Calculated properties

- In3SbTe2 (space group I4/mmm): DFT (PBEsol) volume 28 Å³ per atom
- BaMg2Sb2 (space group Fddd): DFT (PBEsol) volume 32 Å³ per atom; vs experiment: BaMg2Sb2 (P-3m1): volume 31.92 Å³/atom (diffraction)
- BaSrPdSi (space group R3m): optB86b-vdW volume 34 Å³ per atom
- RbYIn2F6 (space group R3), at 6 GPa: DFT (PBEsol) volume 17 Å³ per atom
- Zn2In3GaO8 (space group R-3m): DFT (PBEsol) volume 12 Å³ per atom
- PbCdSn2S4 (space group C2/m): r2SCAN meta-GGA volume 25 Å³ per atom
- Cs2Al2Se3S (space group Pm): DFT (PBEsol) volume 36 Å³ per atom
- AlAs (space group P42/mnm), -1.2% uniaxial strain along [110]: DFT (PBEsol) volume 24 Å³ per atom; vs experiment: unstrained AlAs (F-43m): volume 22.67 Å³/atom (diffraction)
- AlInWO6 (space group P312): HSE12+SOC volume 10 Å³ per atom
- Rb3LuBr4Cl2 (space group P-1): HISS volume 38 Å³ per atom
- Cs2SnHgBr6 (space group R-3): HSEsol volume 36 Å³ per atom
- rhombohedral BaBiO3 (space group R-3), +0.8% uniaxial strain along [0001]: HSE06 hybrid DFT volume 16 Å³ per atom; vs experiment: unstrained BaBiO3 (R-3): volume 16.52 Å³/atom (diffraction)